As measured, LiNbO3 (R3c) has a = 5.149, c = 13.862 Å (ferroelectric rhombohedral, hexagonal setting, X-ray powder diffraction) and a density of 4.64 g/cm³ (298 K). trigonal lithium metaniobate was studied in DFT (PBE), where its lattice constant a equals 5.189 Å, its cell length c equals 14.01 Å, its density equals 4.507 g/cc, its average nearest-neighbour interatomic distance equals 1.925 Å and its shortest interatomic contact equals 1.886 Å. Within MACE-MPA-0 (machine-learned potential), BaO6SnSrZr in I-4 is found to have a cell volume per atom of 14.5 A^3/atom. When ZrN (Fm-3m) is measured, the volume is 11.99 Å³/atom (diffraction). Within DFT (PBEsol), rock-salt zirconium(III) nitride in Fm-3m is found to have a cell volume per atom of 11.8 A^3/atom. In the lab, La2Sb (I4/mmm) shows a = 4.626, c = 18.06 Å (powder, 298 K, X-ray diffraction). La2Sb in I4/mmm was studied in DFT-LDA, where its lattice constant a equals 4.521 Å and its cell length c equals 17.94 Å. A neutral Si vacancy (next to 4 Ge, 5 Mo and 1 Si) in ordered W0.25Mo0.75GeSi in P4mm (pure-element reservoirs, 24-atom supercell) was studied in PET-OMat-S (machine-learned potential), where its formation energy equals 1.93 eV. AsIn3P2 in P3m1 was studied in DFT (PBE), where its calculated energy band gap equals 0.00 eV. Within vdW-DF2, a (010)-oriented O4TiV surface in Cmmm (thickness t = 13.2 Å) is found to have a magnetization M of 0.17 Bohr magnetons per atom. a (100)-oriented ferroelectric orthorhombic hafnium(IV) oxide surface (thickness t = 7.8 Å) was studied in DFT (PBE), where its E_vac − E_VBM equals 6.99 eV. Within DFT (PBEsol), a neutral Sb vacancy in AlSb (aluminium antimonide) in P3m1 ((0001)-oriented, in-plane biaxial strain of -0.75%, supercell size 36 atoms) is found to have an average outward displacement of the defect's nearest neighbors of -0.452 Å and a largest host-atom relaxation distance of 0.864 Å. The (11-20) surface of CdMnTe2 in R3m (6.9 Å film) was studied in SevenNet-l3i5 (machine-learned potential) (remark: not the ground state), where its surface energy equals 0.24 J/m2. a (11-20)-oriented ordered Ga0.2Al0.8Sb surface in R3m (thickness t = 8.7 Å) was studied in TPSS, where its electron affinity (EA) equals 4.04 eV. CuInSSe in P3m1 was studied in DFT (PBE), where its heat of formation equals -0.39 eV/atom. Substitutional Bi on the As site (next to 1 Al and 3 Ga) in AlAs3Ga2 in Cm (-1% biaxial strain in the (001) plane, 1/15 doping) was studied in PBE0, where its calculated widest band gap in the vicinity of the Fermi level equals 2.507 eV and its calculated E_gap (HOMO-LUMO) equals 2.507 eV. Within DFT-LDA, an isolated sheet of CuO2Sn in P4mm (1-layer) is found to have an E_vac − EF of 5.57 eV. When MgTe (P63mc) is measured, the volume is 33.00 Å³/atom (diffraction). Within MACE-MPA-0 (machine-learned potential), zinc-blende magnesium telluride is found to have a cell volume per atom of 34.1 A^3/atom. rock-salt BaO in Fm-3m was studied in rigid-ion Morse (force field), where its cell volume per atom equals 20.8 A^3/atom.